## M-type holmium orthotantalate
r²SCAN results
remark: without LO-TO splitting
highest zone-center phonon frequency: 818 cm-1

## scheelite-type BaMoO4 [I41/a]
r²SCAN results
remark: without LO-TO splitting
highest zone-center phonon frequency: 905 cm-1
observed: highest zone-centre phonon 892 cm⁻¹ (spontaneous Raman)